{"formula": "Hg₂Pt₂Ga", "sg": "Immm, orthorhombic", "xc": "PET-MAD-S 1.6 (machine-learned potential)", "bulk modulus B0 [GPa]": 110}
{"formula": "AlFeO₃", "sg": "R-3c, rhombohedral", "xc": "PBEsol", "density of states N(E) averaged over approximately EF ± 0.2 eV [states/eV per atom]": 0.414, "spin polarisation of the electronic states near the Fermi level [%]": -99.44, "maximum local spin moment [μB]": 0.864}
{"formula": "Ca₂FeO₃Br", "sg": "P4/nmm, tetragonal", "xc": "optB86b-vdW", "remark": "not the ground state", "net magnetic moment μ [μB per atom]": 0.6}
{"formula": "AuCu₂Li", "sg": "I-4m2, tetragonal", "xc": "PBEsol", "volume [Å³/atom]": 13}
{"formula": "B8 BaO", "case": "-1.6% isotropic strain within the (11-20) plane", "xc": "HSE06", "calculated band gap [eV]": 3.8, "measured": "unstrained BaO (Fm-3m): band gap = 3.95 eV"}
{"formula": "Cd₂Zn₃Te₅", "sg": "I-4m2, tetragonal", "xc": "Stillinger-Weber (force field)", "bulk modulus B0 [GPa]": 48}
{"formula": "C₇H₆N₄S", "sg": "P-1, triclinic", "xc": "LDA", "calculated lowest direct bandgap [eV]": 1.899}
{"formula": "La₃Li₂Sn₂", "sg": "Immm, orthorhombic", "xc": "vdW-DF", "remark": "doubtful: it includes the strain energy of another functional's geometry", "ΔEf [eV atom⁻¹]": -0.5}